First-principles data

With PBEsol, we obtain for Ti3Nb2C2N3 (Imm2) (-0.75% biaxial strain in the (001) plane) a V/N of 10 Å^3/atom.

Experiment gives InTe (Fm-3m) a volume of 29.22 Å³/atom (diffraction). With r²SCAN, we obtain for indium monotelluride-I a V/N of 33 Å^3/atom.

With r²SCAN+SOC, we obtain for ThSbS (P4/nmm) a V/N of 25 Å^3/atom.

When unstrained LiIrGa2 (Fm-3m) is measured, the volume is 13.53 Å³/atom (diffraction). With PBEsol, we obtain for LiIrGa2 (Fm-3m) (+3% biaxial strain in the (001) plane) a V/N of 14 Å^3/atom.

With SevenNet-l3i5 (machine-learned potential), we obtain for TaMnFe4 (P-6m2) a V/N of 12 Å^3/atom.

Calculations on RuPt2Ni (P4/mmm) with PBE yield a V/N of 14 Å^3/atom.

Calculations on niobium dioxide (I41/a) (+0.75% biaxial strain in the (001) plane) with PBEsol yield a V/N of 12 Å^3/atom.

With MACE-MPA-0 (machine-learned potential), we obtain for YAgTe2 (P-421m) a V/N of 30 Å^3/atom.

With PBEsol, we obtain for CdZn3S3Se (R3m) (-1% uniaxial strain along [0001]) a V/N of 21 Å^3/atom.

With LDA, we obtain for PbGePBr (Pmn21) (-2% biaxial strain in the (010) plane) a V/N of 23 Å^3/atom.

Calculations on ordered Zr0.5Ti0.5O2 (I-4m2) (+1.5% biaxial strain in the (001) plane) with AM05 yield a V/N of 13 Å^3/atom.

With PBE, we obtain for ZrSnTe (P4/nmm) a V/N of 25 Å^3/atom.

When Ni3Sn2S2 (R-3m) is measured, the volume is 16.19 Å³/atom (diffraction). With rev-vdW-DF2, we obtain for shandite-type Ni3Sn2S2 (R-3m) a V/N of 17 Å^3/atom.

With PBE, we obtain for ordered Hg0.25Zn0.75S (P3m1) (-1.5% biaxial strain in the (0001) plane) a V/N of 21 Å^3/atom.

Calculations on WFe (Cmmm) (-3.6% biaxial strain in the (001) plane) with PBEsol yield a V/N of 13 Å^3/atom.

Calculations on ordered Cd0.5Zn0.5Ga2O4 (F-43m) (+2.4% uniaxial strain along [110]) with GFN1-xTB (tight binding) yield a V/N of 12 Å^3/atom.

With r²SCAN, we obtain for KLaSn2O6 (P4/mmm) (+0.8% biaxial strain in the (001) plane) a V/N of 14 Å^3/atom.

With PBE+U, we obtain for CaMgCoF6 (P-31c) a V/N of 13 Å^3/atom.

Calculations on GaAlPSb (Pmm2) (+2% biaxial strain in the (010) plane) with r²SCAN yield a V/N of 25 Å^3/atom.

Calculations on ordered NiSi0.25Ge0.75 (Pm) (-1% uniaxial strain along [010]) with PET-OMAD-S (machine-learned potential) yield a V/N of 13 Å^3/atom.

With PBEsol, we obtain for Cu4PtNi2Al (R-3m) (at 12 GPa) a V/N of 11 Å^3/atom.

Measurements on ZnSiO3 (C2/c) find a volume of 11.05 Å³/atom (diffraction). Calculations on ZnSiO3 (Pnma) with rigid-ion Morse (force field) yield a V/N of 9 Å^3/atom.

When unstrained Li2SrNb2O7 (Cmcm) is measured, the volume is 11.74 Å³/atom (diffraction). Calculations on Ruddlesden–Popper Li2SrNb2O7 (Cmcm) (-1.5% uniaxial strain along [010]) with PBEsol yield a V/N of 12 Å^3/atom.

Calculations on Ta2W3C2N3 (P3m1) (-0.5% biaxial strain in the (0001) plane) with PET-OMAD-S (machine-learned potential) yield a V/N of 10 Å^3/atom.